| compound | symmetry | case | measured | method | remark | ionization potential [eV] |
|---|---|---|---|---|---|---|
| Mg2 S3 Zn1 | Cmc2_1, No. 36 | (110) surface plane | - | r2SCAN+rVV10 | - | 6.74 |
| Ca2 Ge2 K2 O7 | P-31m, No. 162 | (10-10) surface plane | - | r2SCAN meta-GGA | - | 4.42 |
| Ag1 Ga1 Mg2 Te4 | Pmn2_1, No. 31 | (110) surface plane | - | r2SCAN+rVV10 | - | 5.66 |
| Ba1 Tb2 Te4 | Pnma, No. 62 | (100) surface plane | - | r2SCAN meta-GGA | 4f levels left out | 4.57 |
| Ag1 Ga1 Se1 Te1 | Cc, No. 9 | (010) surface plane | - | r2SCAN meta-GGA | - | 5.60 |
| In1 O9 P3 | Cc, No. 9 | (010) surface plane | - | r2SCAN meta-GGA | - | 7.66 |
| Al2 Ca1 Se4 | Cccm, No. 66 | (011) surface plane | - | r2SCAN+rVV10 | - | 6.57 |
| Ag2InGaO4 | P-3m1 | (10-10) surface | - | r2SCAN meta-GGA | - | 5.62 |
| Ba1 Lu2 O4 | Pnma, No. 62 | (100) surface plane | - | r2SCAN meta-GGA | - | 3.02 |
| S4 Ta1 Tl3 | I-43m, No. 217 | (110) surface plane | - | r2SCAN meta-GGA | - | 5.67 |
| β-V2O5 | P2_1/m, No. 11 | (001) surface plane | - | r2SCAN+rVV10 | - | 9.09 |
| α-GeS | - | (100) surface plane | GeS (orthorhombic layered, Pnma): ionisation energy = 5.74 eV (XPS) | r2SCAN+D4 | - | 5.05 |
| Hf3 Ni3 Sb4 | I-43d, No. 220 | (110) surface plane, no spin | - | r2SCAN meta-GGA | - | 4.66 |
| cubic Y2O3 | Ia-3, No. 206 | (111) surface plane | - | r2SCAN meta-GGA | - | 5.65 |
| TiSnO4 | P-421m | (110) surface | - | r2SCAN meta-GGA | - | 7.93 |
| Bi4 Li1 Nb3 O14 | C2/c, No. 15 | (112) surface plane | - | r2SCAN+rVV10 | - | 6.26 |
| ordered Mg0.8Cd0.2S | R3m, No. 160 | (11-20) surface plane | - | r2SCAN meta-GGA | - | 6.35 |
| AgMoO2(AsO4) | P212121 | (010) surface | - | r2SCAN meta-GGA | - | 7.22 |
| α-Zn2V2O7 | - | (11-1) surface plane | - | r2SCAN meta-GGA | - | 7.59 |
| ilmenite CdSnO3 | R-3 | (0001) surface | - | r2SCAN meta-GGA | - | 6.43 |
| P14 Sr3 | P2_1/c, No. 14 | (011) surface plane | - | r2SCAN meta-GGA | - | 5.08 |
| O4 Y2 | C2/m, No. 12 | (11-1) surface plane | - | r2SCAN+rVV10 | - | 5.53 |
| Te2SeO7 | Pmn21 | (010) surface | - | r2SCAN+rVV10 | - | 8.40 |
| α-BaSn(PO4)2 | - | (11-2) surface plane | - | r2SCAN+rVV10 | - | 7.41 |
| CdI2-type ZrSe2 | - | (0001) surface plane | ZrSe2 (P-3m1): ionisation energy = 6.12 eV (single crystal, (001) face, photoemission) | r2SCAN+D4 | - | 5.97 |
| F6 Ge1 Ni1 | R-3, No. 148 | (01-12) surface plane | - | r2SCAN meta-GGA | - | 8.85 |
| ordered Hg0.75Zn0.25Te | I-42m, No. 121 | (001) surface plane | - | r2SCAN meta-GGA | - | 5.27 |
| Sn3Te2Se | Pnma | (100) surface | - | r2SCAN+rVV10 | - | 4.52 |
| O7 P2 Sb1 | P2_1/c, No. 14 | (010) surface plane | - | r2SCAN meta-GGA | - | 8.62 |
| Ge1 S1 Se1 | I2_12_12_1, No. 24 | (100) surface plane | - | r2SCAN meta-GGA | - | 5.93 |
| wurtzite BP | P63mc | (10-10) surface | - | r2SCAN meta-GGA | - | 5.05 |
| Ag1 Ga1 O4 Zn2 | I-42m, No. 121 | (101) surface plane | - | r2SCAN meta-GGA | - | 5.86 |